Computed values

LaCo9Si4 [I4/mcm] was studied in PBE, where its magnetic moment equals 0.4 μB per atom. Hf3Zr3N4O6 [Cm] ([001], [100] shear strain component = +0.75%) was studied in r2SCAN, where its calculated band gap equals 3.1 eV. Within PBEsol, zinc-blende indium(III) antimonide [F-43m] (+1.2% [111] uniaxial strain) is found to have an energy relative to the unstrained cell of 0.992 meV/atom and a uniaxial stress, positive in tension of 0.788 GPa. Within PW91, W2TaMoP4 [P-6m2] (remark: doubtful: it includes the strain energy of another functional's geometry) is found to have a formation energy of -0.6 eV per atom. Within PBE, K4SnS4 [P-43m] (+1.5% biaxial strain parallel to (001)) is found to have a volume of 32 Å³ per atom. magnesium aluminum oxide spinel [Fd-3m] was studied in r2SCAN, where its volume equals 9 Å³ per atom. As measured, it has a volume of 9.42 Å³/atom (diffraction). Within LDA, 2H-tungsten(IV) selenide (ε_biax = +2% in the (0001) plane, all other strains zero) is found to have a calculated band gap of 0.8 eV. In the lab, unstrained WSe2 (P63/mmc) shows a band gap of 1.2 eV (indirect). PtSTe [Cm] (-1.5% [010] uniaxial strain) was studied in PBEsol, where its volume equals 22 Å³ per atom.